Computed values

At the optB86b-vdW level, CsSmCdSe3 (Cmcm) shows an E_form of -1.4 eV/atom.

At the HSEsol level, orthorhombic perovskite terbium orthoferrite shows an E_form of -2.8 eV/atom. When TbFeO3 (Pnma) is measured, the formation enthalpy is -1384 kJ/mol (compiled experimental thermochemistry).

At the OFR2 level, HoIr (Pm-3m, No. 221) shows an E_form of -0.9 eV/atom. In the lab, it shows a formation enthalpy of -161 kJ/mol (298 K, high temperature calorimetry).

At the rev-vdW-DF2 level, Ge2Hf3 (P4/mbm, No. 127) shows an E_form of -0.7 eV/atom.

At the BEEF-vdW level, xenotime erbium orthophosphate shows an E_form of -3.0 eV/atom. In experiments on it, the formation enthalpy is -1985 kJ/mol (powder, 298 K, oxide-melt drop solution calorimetry).

At the optB88-vdW level, Ba2V2Te2O11 (P21/m) shows an E_form of -2.4 eV/atom.

According to BLYP, gold monoselenide (C2/m, No. 12) (remark: it relaxed far from the starting structure) has an E_form of -0.2 eV/atom. In experiments on it, the formation enthalpy is -7.9 kJ/mol (monoclinic, 298 K).

According to HSE06+D3, CeCu2Si2 (I4/mmm, No. 139) has an E_form of -0.7 eV/atom.

At the PBEsol level, lithium azide (C2/m, No. 12) shows an E_form of -0.2 eV/atom. In the lab, it shows a formation enthalpy of 11 kJ/mol.

According to PBE+U, Na3WO4Cl (P4/nmm) has an E_form of -2.2 eV/atom.

At the vdW-DF3-opt2 level, BaS2Sn (P2_1/c, No. 14) shows an E_form of -1.4 eV/atom.

At the BLYP level, Pd2Si (P-62m) shows an E_form of -0.5 eV/atom. In experiments on it, the formation enthalpy is -240 kJ/mol (298 K).

At the PBE0 level, tetragonal barium acetylide (I4/mmm, No. 139) shows an E_form of 0.0 eV/atom. When it is measured, the formation enthalpy is -18 kcal/mol, or -0.26 eV/atom (298 K).

According to r2SCAN, rocksalt europium(II) telluride has an E_form of -2.0 eV/atom. Measurements on EuTe (Fm-3m) find a formation enthalpy of -389.9 kJ/mol (rock-salt, 298 K).

According to vdW-DF3-opt2, CsInTe2 (C2/c, No. 15) has an E_form of -0.7 eV/atom.

According to revPBE, hexagonal vanadium diboride has an E_form of -0.7 eV/atom. In the lab, it shows a formation enthalpy of -203.9 kJ/mol (hexagonal).

At the OFR2 level, Tl3PS4 (Pnma) shows an E_form of -0.5 eV/atom.

According to vdW-DF2, scheelite LLF has an E_form of -4.0 eV/atom.

According to LAK, half-Heusler ErPdSb has an E_form of -1.1 eV/atom.

At the HSE06 level, MoO7TeZn2 (P2_1, No. 4) shows an E_form of -1.6 eV/atom.

According to vdW-DF3-opt2, Ba2Cu3NaS5 (C2/m, No. 12) has an E_form of -1.1 eV/atom.

According to B3LYP, L21 GeRu2Ti has an E_form of -0.9 eV/atom.

At the vdW-DF-cx level, KCN (Pmmn) shows an E_form of -0.3 eV/atom. Measurements on KCN (cubic, Fm-3m) find a formation enthalpy of -113.4 kJ/mol (298 K).

At the rev-vdW-DF2 level, monoclinic digallium triselenide shows an E_form of -0.6 eV/atom. When Ga2Se3 (phase not stated) is measured, the formation enthalpy is -405.85 kJ/mol (298 K).